formula, space group, case, experiment, method, remark, result
Cs2PdHgBr6, I4/mmm, -, -, hybrid DFT (HSE06), -, a 8.004 Å; lattice parameter c 11.45 Å; ρ 4.762 g/cm^3; average nearest-neighbor distance ⟨dNN⟩ 2.769 Å; shortest center-to-vertex distance in the Br coordination polyhedron 2.453 Å; maximum first-shell bond length around bromine 2.460 Å
Nb5Ni2, I4/mmm, -, -, DFT (r2SCAN), -, a 3.225 Å; lattice parameter c 21.43 Å; ρ 8.670 g/cm^3; average nearest-neighbor distance ⟨dNN⟩ 2.700 Å; shortest center-to-vertex distance in the Ni coordination polyhedron 2.608 Å; maximum first-shell bond length around nickel 2.640 Å
B-Ta2O5, -, (001)-plane biaxial strain: +0.5%, "Ta2O5 (C2/c): a = 12.785, b = 4.854, c = 5.528 Å (X-ray powder diffraction, on the paper's own axes); unstrained Ta2O5 (rhombic): density 8.2 g/cm³", hybrid DFT (HSE06), -, a 12.88 Å; b-axis length 4.898 Å; lattice parameter c 5.519 Å; ρ 8.669 g/cm^3; average nearest-neighbor distance ⟨dNN⟩ 1.892 Å; shortest center-to-vertex distance in the O coordination polyhedron 1.836 Å
MoCoNi2Si5, Imm2, +2% biaxial strain in the (100) plane, -, DFT (r2SCAN), -, a 3.734 Å; b-axis length 3.865 Å; lattice parameter c 17.01 Å; ρ 5.583 g/cm^3; average nearest-neighbor distance ⟨dNN⟩ 2.332 Å; shortest center-to-vertex distance in the Co coordination polyhedron 2.291 Å
Sr3MoO6, C2/m, -, -, hybrid DFT (HSE06), -, a 10.08 Å; b-axis length 5.897 Å; lattice parameter c 5.966 Å; ρ 5.104 g/cm^3; average nearest-neighbor distance ⟨dNN⟩ 2.086 Å; conventional unit-cell parameter β 123.4 deg
Cr2Mn3Al, P4/mmm, pressurized to 10 GPa, -, DFT (r2SCAN), -, a 2.774 Å; lattice parameter c 8.410 Å; ρ 7.588 g/cm^3; average nearest-neighbor distance ⟨dNN⟩ 2.369 Å; shortest center-to-vertex distance in the Cr coordination polyhedron 2.325 Å; maximum first-shell bond length around chromium 2.422 Å
Rh6CuNiAl4, I4/mmm, -, -, DFT (PBEsol), -, a 4.190 Å; lattice parameter c 17.61 Å; ρ 9.106 g/cm^3; average nearest-neighbor distance ⟨dNN⟩ 2.542 Å; shortest center-to-vertex distance in the Al coordination polyhedron 2.526 Å; maximum first-shell bond length around aluminum 3.047 Å
TiNbV2N4, P4/mmm, (110)-plane biaxial strain: -2%, -, DFT (r2SCAN), -, a 2.980 Å; lattice parameter c 8.279 Å; ρ 6.747 g/cm^3; average nearest-neighbor distance ⟨dNN⟩ 2.041 Å; shortest center-to-vertex distance in the Ti coordination polyhedron 2.027 Å; maximum first-shell bond length around titanium 2.139 Å
Y2Co4In3, P-3m1, -, -, DFT (r2SCAN), -, a 4.654 Å; lattice parameter c 8.677 Å; ρ 7.732 g/cm^3; average nearest-neighbor distance ⟨dNN⟩ 2.640 Å
Sb2Ga2SSe5, P-3m1, [11-20] axis strained uniaxially by +0.5%, -, r2SCAN+D3(BJ), -, a 3.812 Å; lattice parameter c 18.80 Å; ρ 5.665 g/cm^3; average nearest-neighbor distance ⟨dNN⟩ 2.665 Å; shortest center-to-vertex distance in the Sb coordination polyhedron 2.739 Å; maximum first-shell bond length around antimony 2.867 Å
N-Nb2O5, -, (001)-plane biaxial strain: +1%, unstrained Nb2O5 (phase not stated): density 4.47 g/cm³ (given as specific gravity), hybrid DFT (HSE06), -, a 28.94 Å; b-axis length 3.822 Å; lattice parameter c 17.66 Å; ρ 4.438 g/cm^3; average nearest-neighbor distance ⟨dNN⟩ 1.853 Å; shortest center-to-vertex distance in the O coordination polyhedron 1.737 Å
ScTi3Bi2P2, P-6m2, "P3m1 ordering, 28% unlike pairs", -, DFT (r2SCAN), doubtful: a label or description may not fit the structure that was computed, a 3.707 Å; lattice parameter c 26.42 Å
SnSe, -, freestanding sheet, -, DFT (PBEsol), -, a 4.238 Å; b-axis length 4.239 Å; average nearest-neighbor distance ⟨dNN⟩ 2.688 Å; geometric thickness (center to center of the outermost atoms) 2.709 Å
Pb3Ge5Se2Te6, Cm, +0.5% uniaxial strain along [100], -, DFT (r2SCAN), -, a 7.962 Å; b-axis length 4.276 Å; lattice parameter c 28.12 Å; ρ 6.628 g/cm^3; average nearest-neighbor distance ⟨dNN⟩ 2.808 Å; shortest center-to-vertex distance in the Ge coordination polyhedron 2.558 Å
Ca4SiGeO8, Cmmm, -, -, hybrid DFT (HSE06), -, a 5.159 Å; b-axis length 11.69 Å; lattice parameter c 5.159 Å; ρ 4.152 g/cm^3; average nearest-neighbor distance ⟨dNN⟩ 1.950 Å
Y2Zr2O7 pyrochlore, -, -, -, hybrid DFT (HSE06), -, a 10.47 Å; ρ 5.466 g/cm^3; average nearest-neighbor distance ⟨dNN⟩ 2.128 Å; shortest center-to-vertex distance in the Y coordination polyhedron 2.267 Å; maximum first-shell bond length around yttrium 2.499 Å
La4Ge2SSe, Cmmm, pressurized to 0.5 GPa, -, DFT (r2SCAN), -, a 8.676 Å; b-axis length 12.23 Å; lattice parameter c 4.335 Å; ρ 5.864 g/cm^3; average nearest-neighbor distance ⟨dNN⟩ 3.044 Å; shortest center-to-vertex distance in the La coordination polyhedron 3.029 Å
Cu4SnGeTe6, Cm, [010] axis strained uniaxially by +0.5%, -, DFT (r2SCAN), -, a 7.384 Å; b-axis length 12.89 Å; lattice parameter c 7.383 Å; ρ 6.026 g/cm^3; average nearest-neighbor distance ⟨dNN⟩ 2.586 Å; shortest center-to-vertex distance in the Sn coordination polyhedron 2.769 Å
VPd3, P63/mmc, (0001)-plane biaxial strain: +0.75%, -, DFT (PBEsol), -, a 5.465 Å; lattice parameter c 4.392 Å; ρ 10.82 g/cm^3; average nearest-neighbor distance ⟨dNN⟩ 2.687 Å; shortest center-to-vertex distance in the Pd coordination polyhedron 2.686 Å; maximum first-shell bond length around palladium 2.779 Å
Sr3Sc2O7, I4/mmm, -0.75% biaxial strain in the (001) plane, -, DFT (r2SCAN), -, a 4.070 Å; lattice parameter c 20.89 Å; ρ 4.460 g/cm^3; average nearest-neighbor distance ⟨dNN⟩ 2.187 Å; shortest center-to-vertex distance in the O coordination polyhedron 2.035 Å; maximum first-shell bond length around oxygen 2.104 Å
In2Al5P6As, R3m, (11-20)-plane biaxial strain: +0.75%, -, hybrid DFT (HSE06), -, a 3.991 Å; lattice parameter c 68.71 Å; ρ 3.306 g/cm^3; average nearest-neighbor distance ⟨dNN⟩ 2.400 Å; shortest center-to-vertex distance in the As coordination polyhedron 2.446 Å; maximum first-shell bond length around arsenic 2.641 Å
C12H16Cl4N2O6Pt, P-1, pressurized to 8 GPa, "C12H16Cl4N2O6Pt (P-1): a = 6.955, b = 8.519, c = 8.979 Å (173 K, X-ray diffraction, on the paper's own axes)", r2SCAN+D3(BJ), -, a 6.559 Å; b-axis length 7.619 Å; lattice parameter c 8.054 Å; ρ 2.936 g/cm^3; average nearest-neighbor distance ⟨dNN⟩ 1.215 Å; shortest center-to-vertex distance in the C coordination polyhedron 1.074 Å
MgZnSe2, P3m1, +1.5% uniaxial strain along [0001], -, DFT (r2SCAN), -, a 4.081 Å; lattice parameter c 20.47 Å; ρ 4.179 g/cm^3; average nearest-neighbor distance ⟨dNN⟩ 2.497 Å; shortest center-to-vertex distance in the Mg coordination polyhedron 2.535 Å; maximum first-shell bond length around magnesium 2.596 Å
SbInF6, R-3, (0001)-plane biaxial strain: -1.5%, -, DFT (r2SCAN), -, a 5.309 Å; lattice parameter c 15.40 Å; ρ 4.645 g/cm^3; average nearest-neighbor distance ⟨dNN⟩ 2.103 Å; shortest center-to-vertex distance in the F coordination polyhedron 2.090 Å; maximum first-shell bond length around fluorine 2.190 Å
ZnIn4P4Se, R3m, (0001)-plane biaxial strain: +0.8%, -, hybrid DFT (HSE06), -, a 4.187 Å; lattice parameter c 50.49 Å; ρ 4.729 g/cm^3; average nearest-neighbor distance ⟨dNN⟩ 2.510 Å; shortest center-to-vertex distance in the Zn coordination polyhedron 2.336 Å; maximum first-shell bond length around zinc 2.567 Å
C13H11Br2N2Sb, Cm, (001)-plane biaxial strain: +1%, "C13H11Br2N2Sb (Cm): a = 7.781, b = 16.546, c = 5.573 Å (single crystal, 120 K, single-crystal X-ray diffraction, on the paper's own axes)", DFT (r2SCAN), -, a 8.094 Å; b-axis length 16.75 Å; lattice parameter c 5.682 Å; ρ 2.072 g/cm^3; average nearest-neighbor distance ⟨dNN⟩ 1.290 Å; shortest center-to-vertex distance in the N coordination polyhedron 1.327 Å
C7H5Br2NO2, P-1, -, "a = 4.259, b = 8.674, c = 12.083 Å (single crystal, 293 K, single-crystal X-ray diffraction, on the paper's own axes)", r2SCAN+D3(BJ), -, a 4.287 Å; b-axis length 8.677 Å; lattice parameter c 11.72 Å; ρ 2.393 g/cm^3; average nearest-neighbor distance ⟨dNN⟩ 1.238 Å; shortest center-to-vertex distance in the H coordination polyhedron 0.978 Å
Hf2Ti2Al3, P6/mmm, -, -, DFT (r2SCAN), -, a 5.243 Å; lattice parameter c 5.155 Å; ρ 7.222 g/cm^3; average nearest-neighbor distance ⟨dNN⟩ 2.665 Å; shortest center-to-vertex distance in the Al coordination polyhedron 2.621 Å; maximum first-shell bond length around aluminum 2.989 Å
V3Ru2, P4/mmm, (110)-plane biaxial strain: -2%, -, DFT (r2SCAN), -, a 2.977 Å; lattice parameter c 14.71 Å; ρ 9.050 g/cm^3; average nearest-neighbor distance ⟨dNN⟩ 2.514 Å; shortest center-to-vertex distance in the V coordination polyhedron 2.497 Å; maximum first-shell bond length around vanadium 2.977 Å
perfluoronaphthalene (C10F8), -, pressurized to 1 GPa, -, r2SCAN+D3(BJ), doubtful: two programs disagree under rVV10, a 8.609 Å; lattice parameter c 8.403 Å; volumetric change -7.038 %
TiAlN2, P3m1, -, -, DFT (r2SCAN), -, a 3.163 Å; lattice parameter c 5.247 Å; ρ 3.758 g/cm^3; average nearest-neighbor distance ⟨dNN⟩ 1.922 Å
monoclinic benzene (C6H6), P21/c, (001)-plane biaxial strain: -1.5%, -, HSE06+D3, -, a 5.549 Å; b-axis length 5.479 Å; lattice parameter c 7.953 Å; ρ 1.149 g/cm^3; average nearest-neighbor distance ⟨dNN⟩ 1.083 Å; shortest center-to-vertex distance in the C coordination polyhedron 1.083 Å